Simulation summary

Measurements on HfTiO4 (orthorhombic alpha-PbO2 type, disordered, Pbcn) find a formation enthalpy of -2034 kJ/mol, or -3.513 eV/atom (powder, 298 K, oxide-melt solution calorimetry with tabulated oxide enthalpies). At the DFT-PBEsol level, ordered Hf0.5Ti0.5O2 in P-4m2 shows an enthalpy of formation of -3.2 eV/atom.